DFT results

MnB2O4 (space group C2/c), double counting: following, kelvin: 600
functional: PBEsol+DMFT at 600 K
relative DMFT spectral weight of the magnetic ions at the poorer gap edge (taken as 0 for no gap or a gap set by a wide band): 62 %
site-averaged persistent magnetic moment μ_Mn in DMFT: 4.9 μ_B

Ba2LuBiO6 (space group I4/m)
functional: DFT-r2SCAN
D_calc: 8.09 g/cm^3
energy relative to competing phases: -98 meV/atom
cohesive energy per atom: 5.45 eV per atom

RbCH4(HF2) (space group Imm2)
functional: r²SCAN+D3
V/N: 11.4 A^3/atom

Li5Fe4MoO10 (space group C2/m)
functional: r²SCAN+U
D_calc: 4.63 g/cm^3
energy relative to competing phases: 13 meV/atom

aragonite-type LaBO3
functional: DFT-HSE06
calculated E_g^dir: 6.72 eV

CuMo2Cl7 (space group P21/m)
functional: r²SCAN+rVV10
formation enthalpy: -1.10 eV per atom

baddeleyite-type NbON (space group P21/c)
functional: DFT-HSE06
calculated electronic band gap: 2.74 eV
experimental value: NbON (P21/c): optical gap = 2.1 eV (at an unstated temperature, on a film)

Mg2ZnN2 (space group P21/m)
functional: r²SCANh
magnetization M: 0.00 μB/atom

Cd4Te3Se (space group I-42m)
functional: DFT-HSE06
formation enthalpy: -0.63 eV per atom

Fe8Ga2C (space group Cmmm)
functional: DFT-r2SCAN
D_calc: 7.78 g/cm^3
energy relative to competing phases: 100 meV/atom
cohesive energy per atom: 4.60 eV per atom
DOS at E_F: 0.51 per eV per atom

NaSbO2 (space group C2/c)
functional: DFT-r2SCAN
D_calc: 4.75 g/cm^3
energy relative to competing phases: 13 meV/atom
cohesive energy per atom: 3.94 eV per atom

Rb2Mn2HCl5 (space group P4/mmm)
functional: r²SCAN+U+rVV10
magnetization M: 0.00 μB/atom

LaRh (space group Fm-3m)
functional: DFT-r2SCAN
magnetization M: 0.00 μB/atom

CdI2-type VI2 (space group P-3m1)
functional: r²SCAN+U+rVV10
largest atomic magnetic moment: 2.69 μ_B
saturation magnetisation μ_0M_s: 0.00 T
magnetic energy difference ΔE = E_other − E_FM (lowest-energy other order): -1 meV per magnetic atom

KNa2Zn3Sb3 (space group P-62m)
functional: HSEsol
calculated electronic band gap: 0.88 eV

NiMnI (space group P4/nmm)
functional: r²SCAN+rVV10
magnetization M: 0.00 μB/atom